Simulation summary

GGA-PBE gives Ba<sub>3</sub>HfTi<sub>2</sub>O<sub>9</sub> [#25] (-1.6% uniaxial strain along [010]) an elastic strain energy of 2.689 meV/atom and a uniaxial stress (tension positive) of -3.787 GPa.

r²SCAN gives PtNiAl<sub>3</sub> [#156] a unit-cell parameter a of 4.112 Å, a lattice parameter c of 5.043 Å, a theoretical density of 7.528 g/cm3, an average nearest-neighbor distance of 2.471 Å, a minimum distance from Pt to its nearest neighbors of 2.499 Å and a distance from platinum to the furthest atom in its first coordination sphere of 2.842 Å.

GGA-PBEsol gives Sr<sub>2</sub>TiNbO<sub>6</sub> [#123] (+0.8% biaxial strain in the (110) plane) a density of electronic states g(E) within roughly 0.2 eV on either side of the Fermi level of 0.211 states/eV per atom, an elastic strain energy of 1.757 meV/atom and a ⟨σ<sub>∥</sub>⟩ (tension positive) of 3.112 GPa.

Experiment gives unstrained SiC (α, P63mc) a band gap of 3.1 eV (300 K). GGA-PBEsol predicts that 18H-SiC (+1% biaxial strain in the (11-20) plane) has a theoretical energy band gap of 1.77 eV.

r²SCAN predicts that HfMoZrWO<sub>8</sub> [#3] has a magnetic moment of 0.17 Bohr magnetons per atom.

GGA-PBE gives Sc<sub>2</sub>YAlO<sub>6</sub> [#146] a volume per atom of 11.8 Å³ per atom.

PET-OMat-S (machine-learned potential) predicts that AgCu2Sn [F-43m] (at 4 GPa) has a volume per atom of 15.8 Å³ per atom.

GGA-PBEsol predicts that AlBN2 [Pmc21] (+1% uniaxial strain along [100]) (remark: without LO-TO splitting) has a maximum zone-center phonon frequency (no LO-TO splitting) of 1008 cm⁻¹.

PET-OMat-S (machine-learned potential) predicts that Sn<sub>2</sub>SSe [#166] has a min. optical phonon freq. at Γ (imag. as negative) of -41.96 cm⁻¹.

In experiments on LaMnO3 (orthorhombic perovskite, Pnma), the ordered moment is 3.87 μB (powder, for Mn, earlier experiment). DFT-LDA predicts that LaMnO<sub>3</sub> [#221] has a density of electronic states g(E) within roughly 0.2 eV on either side of the Fermi level of 0.256 states/eV per atom, an electron spin polarization in an energy window around E<sub>F</sub> of -28.56 % and a maximum local spin moment of 3.080 Bohr magnetons.

GGA-PBEsol predicts that WTi3O8 [C222] (-3% biaxial strain in the (010) plane) has a maximum local spin moment of 0.494 Bohr magnetons, an elastic strain energy of 16.19 meV/atom and a ⟨σ<sub>∥</sub>⟩ (tension positive) of -7.262 GPa.

r²SCAN predicts that LaCu<sub>2</sub> [#191] (remark: without LO-TO splitting) has a maximum zone-center phonon frequency (no LO-TO splitting) of 180 cm⁻¹.

r²SCAN predicts that TaNbN [#8] (+1.6% uniaxial strain along [100]) has a distance from tantalum to the furthest atom in its first coordination sphere of 2.174 Å and an avg. transverse strain ε<sub>T</sub> of -0.432 %.

r²SCAN predicts that Hf<sub>2</sub>SnGeO<sub>8</sub> [#65] (+1.5% biaxial strain in the (010) plane, other dimensions held) has a m<sub>e</sub>* of 0.34 m₀.

GGA-PBE predicts that VW<sub>2</sub>NbS<sub>8</sub> [#156] (remark: doubtful: it includes the strain energy of another functional's geometry) has an enthalpy of formation of -0.87 eV atom⁻¹.

GGA-PBE predicts that cubic GeTe [Fm-3m] (+1.5% biaxial strain in the (001) plane) (remark: doubtful) has an elastic strain energy of 5.319 meV/atom.

TASK predicts that Ba3ZrTi2O9 [P4/mmm] (+1.5% shear strain between [110] and [001]) has a theoretical energy band gap of 2.55 eV.

As measured, unstrained TiO2 (I41/amd) has a volume of 11.37 Å³/atom (298 K, diffraction). GGA-PBEsol predicts that anatase (TiO<sub>2</sub>) (-3% biaxial strain in the (100) plane) has a volume per atom of 10.9 Å³ per atom.

PET-OMat-S (machine-learned potential) gives YbSi [#63] (+2% biaxial strain in the (100) plane) an elastic strain energy of 8.979 meV/atom and a ⟨σ<sub>∥</sub>⟩ (tension positive) of 3.374 GPa.

GGA-PBEsol predicts that InScAl<sub>4</sub>N<sub>6</sub> [#8] has a ⟨d⟩ from the Sc site to its 4 NNs of 2.064 Å.

GGA-PBEsol predicts that MgZn<sub>5</sub>S<sub>4</sub>Te<sub>2</sub> [#156] (+4.5% biaxial strain in the (0001) plane) has a m<sub>e</sub>* of 0.14 m₀.

PBE+SOC predicts that rocksalt HfC [#225] (+1% uniaxial strain along [001]) has a volume per atom of 12.6 Å³ per atom.

vdW-DF-cx predicts that a nanosheet of GeS<sub>2</sub> (+1.5% uniaxial strain in its plane, at right angles to a shortest lattice vector) has an elastic strain energy of 2.085 meV/atom and a σ<sub>2D</sub> (uniaxial, tensile positive) of 1.093 N/m.

rigid-ion Morse (force field) predicts that MgO [Fm-3m] (-1.6% uniaxial strain along [111]) has an elastic strain energy of 1.980 meV/atom and a uniaxial stress (tension positive) of -4.115 GPa.

GGA-PBEsol predicts that AlIn<sub>3</sub>Sb<sub>2</sub>P<sub>2</sub> [#35] (at 3 GPa) has a unit-cell parameter a of 8.429 Å, a length of lattice vector b of 8.510 Å, a lattice parameter c of 6.012 Å, a theoretical density of 5.212 g/cm3, an average nearest-neighbor distance of 2.501 Å and a ⟨d⟩ from the Al site to its 4 NNs of 2.494 Å.

MACE-MPA-0 (machine-learned potential) predicts that In<sub>2</sub>AlGaO<sub>6</sub> [#8] (-0.75% biaxial strain in the (001) plane) has an elastic strain energy of 1.164 meV/atom and a ⟨σ<sub>∥</sub>⟩ (tension positive) of -2.006 GPa.

GGA-PBE gives B<sub>3</sub>Al<sub>2</sub>As<sub>5</sub> [#5] a volume per atom of 17.4 Å³ per atom.

SevenNet-0 (machine-learned potential) gives Sr3ZrRhO7 [I4mm] a volume per atom of 14.6 Å³ per atom.

GGA-PBE predicts that Pt<sub>2</sub>In<sub>3</sub>Al [#65] (-4.5% biaxial strain in the (001) plane) has a density of electronic states g(E) within roughly 0.4 eV on either side of the Fermi level of 0.350 states/eV per atom.

TPSS predicts that Mg<sub>2</sub>Cd<sub>3</sub>O<sub>5</sub> [#119] has a theoretical minimum direct energy gap of 0.511 eV.

HSE predicts that AgCrTe2 [R3m] (+3% biaxial strain in the (0001) plane) has a magnetic moment of 0.75 Bohr magnetons per atom.

PET-MAD-S 1.6 (machine-learned potential) predicts that BaSnNCl [#160] has a volume per atom of 25.4 Å³ per atom.